First-principles data

ordered Si0.5Ge0.5 (R3m), biaxially strained by +0.5% in the (0001) plane / DFT (PBE) / volume 22 Å³/atom
SnCdAu10 (C2), biaxially strained by +1.5% in the (001) plane / DFT (PBEsol) / volume 18 Å³/atom
HfSiO4 (F-43m) / PET-MAD-S 1.6 (machine-learned potential) / volume 23 Å³/atom; vs experiment: HfSiO4 (I41/amd): volume = 10.73 Å³/atom (diffraction)
LaScBi2O6 (R3) / SevenNet-0+D3(BJ) (machine-learned potential) / volume 15 Å³/atom
HfTi2CN2 (Imm2), -1% [100] uniaxial strain / DFT (PBEsol) / volume 10 Å³/atom
Ag3LiO2 (Pn-3m) / MACE-MPA-0 (machine-learned potential) / volume 15 Å³/atom; vs experiment: Ag3LiO2 (Ibam): volume = 14.10 Å³/atom (diffraction)
CoFe2Mn2 (Cm), biaxially strained by +1.2% in the (001) plane / MEAM (force field) / volume 12 Å³/atom
Tl3AsSe3 (R3m), at a pressure of 1 GPa / PET-MAD-S 1.6 (machine-learned potential) / volume 29 Å³/atom; vs experiment: Tl3AsSe3 (R3m) at ambient pressure: volume = 28.50 Å³/atom (diffraction)